Computed values

[DFT-PBE] A15 Cr3Os: shear modulus = 110.5 GPa, Young's modulus = 293 GPa
[DFT-r2SCAN] dizirconium silicide [No. 140]: shear modulus = 95 GPa, Young's modulus = 230 GPa
[r2SCAN+rVV10] LaCuZnP2 [No. 156]: shear modulus = 38 GPa, Young's modulus = 101 GPa
[DFT-r2SCAN] NiBe3 [No. 225]: shear modulus = 87 GPa, Young's modulus = 221 GPa
[r2SCAN+rVV10] KHgAs [P63/mmc]: shear modulus = 19.9 GPa, Young's modulus = 49.3 GPa
[DFT-PBE] LaPd2Cu [No. 63]: shear modulus = 23.9 GPa, Young's modulus = 66 GPa
[r2SCAN+rVV10] pyrite-type platinum dibismuthide: shear modulus = 36 GPa, Young's modulus = 97 GPa
[DFT-r2SCAN] MnCuGe [No. 62]: shear modulus = 42 GPa, Young's modulus = 111 GPa
[DFT-r2SCAN] WP [P-6m2], no spin: shear modulus = 156 GPa, Young's modulus = 388 GPa
[DFT-PBE] Gd2Mg2CuAg3 [No. 224]: shear modulus = 10 GPa, Young's modulus = 28 GPa
[DFT-r2SCAN] Lu3AuO [No. 221]: shear modulus = 70 GPa, Young's modulus = 174 GPa
[DFT-r2SCAN] LiTaS2 [No. 160]: shear modulus = 62.7 GPa, Young's modulus = 153 GPa
[DFT-PBE] EuMo2Si2B4 [Immm]: shear modulus = 96 GPa, Young's modulus = 245 GPa
[DFT-r2SCAN] Ti2Cu [No. 139]: shear modulus = 60 GPa, Young's modulus = 158 GPa
[r2SCAN+rVV10] Cu2ThN2 [No. 141], without spin polarization: shear modulus = 52 GPa, Young's modulus = 142 GPa
[DFT-r2SCAN] Ti3Fe3Si2B [P-62m]: shear modulus = 130 GPa, Young's modulus = 309 GPa
[DFT-PBE] HoPt2Ge2 [No. 14]: shear modulus = 31 GPa, Young's modulus = 87 GPa
[DFT-r2SCAN] Li2BaO(O2) [P4/mmm]: shear modulus = 42 GPa, Young's modulus = 105 GPa
[DFT-r2SCAN] Gd2GaGe2 [P4/mbm]: shear modulus = 36 GPa, Young's modulus = 93 GPa
[r2SCAN+U] Ba2MnTiO6 [Fm-3m]: shear modulus = 119 GPa, Young's modulus = 291 GPa
[DFT-r2SCAN] V3Co5Ni4 [No. 12]: shear modulus = 112 GPa, Young's modulus = 285 GPa
[r2SCAN+rVV10] Na3Au3Sb2 [No. 166]: shear modulus = 16 GPa, Young's modulus = 42 GPa
[DFT-r2SCAN] Ti3Cu [No. 221]: shear modulus = 29 GPa, Young's modulus = 82 GPa
[DFT-r2SCAN] NaCoP [No. 129]: shear modulus = 40 GPa, Young's modulus = 99 GPa
[DFT-r2SCAN] CaEuAs2 [No. 187]: shear modulus = 31 GPa, Young's modulus = 76 GPa
[r2SCAN+rVV10] MnPdTe [No. 129]: shear modulus = 21 GPa, Young's modulus = 59 GPa
[r2SCAN+rVV10] BePdF6 [No. 2]: shear modulus = 15 GPa, Young's modulus = 39 GPa
[r2SCAN+rVV10] tellurium dioxide [No. 113]: shear modulus = 24.6 GPa, Young's modulus = 61.8 GPa [experiment: TeO2 (P41212): Young's modulus = 45 GPa; TeO2 (tetragonal, P41212): shear modulus = 18.99 GPa (298 K, Hill average from single-crystal constants, ultrasonic pulse)]
[DFT-r2SCAN] CoPd3Be4 [No. 123]: shear modulus = 109 GPa, Young's modulus = 275 GPa
[DFT-r2SCAN] NaReN2 [No. 166]: shear modulus = 99.4 GPa, Young's modulus = 248 GPa
[DFT-PBE] vanadium(III) oxyfluoride [No. 31]: shear modulus = 64 GPa, Young's modulus = 168 GPa
[r2SCAN+rVV10] Nb2O5 [C2/m]: shear modulus = 49.5 GPa, Young's modulus = 128 GPa [experiment: Nb2O5 (P2/m): shear modulus = 58.5 GPa (polycrystal, 295 K, sonic resonance); Nb2O5 (phase not stated): Young's modulus = 180 GPa (298 K)]